Simulation summary

monoclinic VTi2NiSi4 (Pm, No. 6) by GGA-PBE => atomic volume 13.9 Å3/atom
hexagonal Sn3Si3N8 (P-6, No. 174) by GGA-PBEsol => atomic volume 13.1 Å3/atom
monoclinic ZnCdW2O8 (P2, No. 3), +0.8% axial strain in the [100] direction by GGA-PBE => atomic volume 12.4 Å3/atom
monoclinic W3Mo5 (C2, No. 5) by r²SCAN => atomic volume 15.8 Å3/atom
orthorhombic Si5CGe4 (Imm2, No. 44), ε_biax = +1.5% in the (001) plane by LDA => atomic volume 18.3 Å3/atom
tetragonal ReMoO6 (P4/mmm, No. 123) by LDA => atomic volume 13.2 Å3/atom
orthorhombic Ag2CuPb (Pmn2_1, No. 31) by GGA-PBEsol => atomic volume 18.0 Å3/atom
hcp Cu by GGA-PBE => atomic volume 11.9 Å3/atom [lab value: Cu (Fm-3m): volume = 11.60 Å³/atom (diffraction)]
cubic Cr (Fm-3m, No. 225) by LDA => atomic volume 11.1 Å3/atom [lab value: volume = 12.46 Å³/atom (diffraction)]
hexagonal Ti6AlSiC4 (P-6m2, No. 187) by PET-OMat-S (machine-learned potential) => atomic volume 12.4 Å3/atom
rhombohedral Zn6PAs3 (R-3m, No. 166) by PET-MAD-S 1.6 (machine-learned potential) => atomic volume 19.5 Å3/atom
hexagonal Cu3S2Se (P-6m2, No. 187), +2.4% axial strain in the [0001] direction by GGA-PBEsol => atomic volume 17.5 Å3/atom
orthorhombic In2GaP2As (Imm2, No. 44) by r²SCAN => atomic volume 24.6 Å3/atom
trigonal HfSn3S8 (P-3m1, No. 164) by rev-vdW-DF2 => atomic volume 23.0 Å3/atom
rhombohedral Nb3WMo3 (R3m, No. 160) by GGA-PBEsol => atomic volume 16.7 Å3/atom
hexagonal InP (P6_3/mmc, No. 194) by LDA => atomic volume 20.6 Å3/atom [lab value: InP (F-43m): volume = 25.27 Å³/atom (diffraction)]
trigonal GaPO4 (P3_121, No. 152), at p = 15 GPa by PET-OMat-S (machine-learned potential) => atomic volume 10.6 Å3/atom [lab value: GaPO4 (C2221) at ambient pressure: volume = 13.89 Å³/atom (diffraction)]
tetragonal BaTiO3 (P4mm, No. 99), -0.8% axial strain in the [001] direction by rigid-ion Morse (force field) (remark: doubtful) => atomic volume 12.8 Å3/atom [lab value: unstrained BaTiO3 (P4mm): volume = 12.85 Å³/atom (diffraction)]
tetragonal Cs2HgF4 (I4/mmm, No. 139), ε_biax = -3% in the (001) plane by MACE-MPA-0+D3(BJ) (machine-learned potential) => atomic volume 22.1 Å3/atom
tetragonal SrAl4 (I4/mmm, No. 139), -3% axial strain in the [001] direction by PET-MAD-S 1.6 (machine-learned potential) => atomic volume 21.9 Å3/atom
ZnSn3O4 (I4mm), +2% uniaxial strain along [001] by SevenNet-l3i5+D3(BJ) (machine-learned potential) => atomic volume 17.6 Å3/atom
trigonal HfZrTiN3 (P3m1, No. 156), ε_biax = +0.75% in the (0001) plane by GGA-PBEsol => atomic volume 10.9 Å3/atom
rhombohedral AuLi4 (R-3m, No. 166) by GGA-PBEsol => atomic volume 17.4 Å3/atom
orthorhombic Li2PdP2O7 (Imma, No. 74), +1.5% axial strain in the [100] direction by GGA-PBE => atomic volume 13.1 Å3/atom [lab value: unstrained Li2PdP2O7 (Imma): volume = 11.42 Å³/atom (diffraction)]
YAl2N3 (Immm) by SevenNet-l3i5 (machine-learned potential) => atomic volume 10.8 Å3/atom
rhombohedral GaAlO3 (R3c, No. 161), -2% axial strain in the [0001] direction by GGA-PBEsol => atomic volume 9.2 Å3/atom
trigonal In2GaSb3 (P3m1, No. 156) by PET-OMat-S+D3(BJ) (machine-learned potential) => atomic volume 33.0 Å3/atom
tetragonal MnAu2 (I4/mmm, No. 139) by GGA-PBEsol => atomic volume 16.2 Å3/atom
rhombohedral Cu3TeS3Cl (R3m, No. 160), ε_biax = -0.8% in the (0001) plane by SevenNet-0 (machine-learned potential) => atomic volume 20.3 Å3/atom [lab value: unstrained Cu3TeS3Cl (R3m): volume = 20.34 Å³/atom (293 K, diffraction)]
monoclinic NbWSi4 (C2/m, No. 12) by GGA-PBE => atomic volume 14.2 Å3/atom
rhombohedral Zr3Si3N8 (R3, No. 146) by LDA => atomic volume 11.4 Å3/atom
orthorhombic Al3PAs2 (Imm2, No. 44) by revPBE => atomic volume 23.2 Å3/atom